DFT results

| Formula | Space group | Case | Method | Remark | Result | experimental value |
|---|---|---|---|---|---|---|
| layered LiNiO2 | R-3m | +2.4% biaxial strain in the (0001) plane | PBEsol | - | strain along the (0001) plane normal -1.680 % | - |
| Pd3Cu3Sn2 | R-3m | - | PBE | - | density 9.839 g cm⁻³; average nearest-neighbor distance 2.657 angstrom; a 4.476 angstrom; lattice constant c 21.80 angstrom; average Pd-site bond length (14 nearest neighbors) 2.941 angstrom | - |
| VSSe | - | sheet | PBE | - | ΔEf -0.80 eV per atom | - |
| B1 CdTe | - | [110] axis strained uniaxially by -1.5% | PET-OMat-S (machine-learned potential) | - | mean atomic volume 28.7 Å3/atom | unstrained CdTe (F-43m): volume 34.01 Å³/atom (diffraction) |
| LuRh3B2 | P6/mmm | - | CHGNet 0.3.0 (machine-learned potential) | - | mean atomic volume 13.1 Å3/atom | - |
| NbMo2CrN4 | P2/m | - | PBEsol | - | D(E) averaged from about 0.2 eV below to about 0.2 eV above EF 0.537 states/eV per atom; spin polarisation near the Fermi level -4.74 % | - |
| chalcopyrite AgGaTe2 | - | - | PET-OMAD-S (machine-learned potential) | - | frequency of the lowest Γ-point optical mode (negative values denote imaginary frequencies) 31.52 cm⁻¹ | - |
| NaCl-type NaH | - | [001] axis strained uniaxially by -2.4% | LDA | doubtful | hole effective mass (harmonic mean over directions) 1.354 m₀ | - |